Simulation summary

Formula; Space group; System; Method; Remark; Result; experiment
N7Sc4Y3; C2/m; (001) plane strained biaxially by -2.4%; PET-OMat-S+D3(BJ) (machine-learned potential); -; "strain energy 19.65 meV per atom; average in-plane normal stress (+ tensile, − compressive) -10.91 GPa"; -
CoAl2Cu; P-6m2; -; PBE; -; net magnetic moment μ 0.11 Bohr magnetons per atom; -
ordered AlSe0.75S0.25; P3m1; -; PET-OMAD-S+D3(BJ) (machine-learned potential); without LO-TO splitting; highest Γ-point phonon frequency 472 cm⁻¹; -
ordered PdIn0.5Al1.5; Fmm2; (100) plane strained biaxially by +2%; PBE; -; DOS within ~0.2 eV of EF 0.403 states/eV per atom; -
alpha-caesium tin bromide; -; (001) plane strained biaxially by +1.6%; HSE06; -; calculated band gap 1.18 eV; -
Sn2GeC; P3m1; -; rSCAN; doubtful: it includes the strain energy of another functional's geometry; formation energy 0.66 eV atom⁻¹; -
HfN5Nb2Zr2; R3m; -; PET-MAD-S 1.6 (machine-learned potential); -; formation energy -1.64 eV atom⁻¹; -
Ge2PbSi; Pmm2; -; PBEsol; -; volume 26.0 Å3/atom; -
CuCd5O6; P31m; -; PBE+U; doubtful; "DOS within ~0.4 eV of EF 0.028 states/eV per atom; degree of spin polarisation around EF -26.45 %"; -
ZnGeN2 (zinc germanium dinitride); R3m; -; vdW-DF-cx; without LO-TO splitting; highest Γ-point phonon frequency 753 cm⁻¹; ZnGeN2 (Pna21): highest zone-centre phonon = 785.9 cm⁻¹ (single crystal, polarized micro-Raman)
Be3NBi; Pmmm; -; PBE; -; DOS within ~0.2 eV of EF 0.281 states/eV per atom; -
ordered FeS0.5Se0.5; P-6m2; P = 6 GPa; r2SCAN+SOC; -; "DOS within ~0.2 eV of EF 0.822 states/eV per atom; mean carrier speed at the Fermi energy 2.846 10⁵ m/s"; -
Co7Mo3Nb3; R3m; -; r2SCAN; -; formation energy 0.00 eV atom⁻¹; -
CuO (copper monoxide); P42/mmc; (001) plane strained biaxially by -4.5%; optB86b-vdW; -; "DOS within ~0.2 eV of EF 0.595 states/eV per atom; mean carrier speed at the Fermi energy 2.775 10⁵ m/s"; -
GaAl7N8; Pmm2; +1.5% uniaxial strain along [001]; HSE06@PBE; -; calculated band gap 4.41 eV; -
K5Cl4I; P4/mmm; -; PBE; -; "elastic tensor component C33 39.29 GPa; elastic tensor component C44 2.41 GPa"; -